DFT results

According to GFN1-xTB (tight binding), tetragonal AgI ((001) biaxial strain, ε = +3%) (remark: doubtful: it relaxed to a cell whose proportions differ from the given one's by over 8%; without LO-TO splitting) has a top optical phonon of 130 cm-1. Measurements on AgI (P63mc) find a highest zone-centre phonon of 112 cm⁻¹ (nanostructure, Raman scattering).

According to PBEsol, Mg4CBr4 in No. 139 (at p = 6 GPa) has a calculated band gap of 1.20 eV.

According to r2SCAN, BiMnVO6 in No. 102 has a largest spin moment on one atom of 3.420 μB.

According to rVV10, NbTi in No. 221 (remark: without LO-TO splitting) has a top optical phonon of 216 cm-1.

According to PBEsol, Zr2NbO6 in No. 71 has a calculated band gap of 0.00 eV.

According to PET-OMAD-S (machine-learned potential), Cd3S2Te in P3m1 (remark: without LO-TO splitting) has a top optical phonon of 290 cm-1.

At the PBE level, Mn2AlB2 MAB phase shows a density of states within about 0.2 eV of the Fermi level of 0.436 states/eV per atom, a spin polarisation near the Fermi level of 31.93 % and a largest spin moment on one atom of 0.511 μB. In experiments on it, the ordered moment is 0.71 μB (for Mn, 1.6 K, neutron powder diffraction).

According to PET-OMat-S (machine-learned potential), Li2MgIn in Fm-3m has an energy of formation of -0.24 eV/atom.